Computed values

YLiOSe [R3m]
functional: DFT-r2SCAN
remark: without LO-TO splitting
highest zone-center phonon: 385 cm-1

GaPOSe2S [P1]
functional: MACE-MPA-0 (machine-learned potential)
formation energy: -0.7 eV/atom

BeGeN2 [I-42d], (001) biaxial strain, ε_∥ = +2.4%, ε_⊥ = 0
functional: DFT-HSE06
theoretical band gap: 4.4 eV
expt.: unstrained BeGeN2 (Pmc21): band gap = 4.9 eV (powder, diffuse reflectance)

InGaPBi [P3m1]
functional: SevenNet-l3i5 (machine-learned potential)
bulk modulus: 44 GPa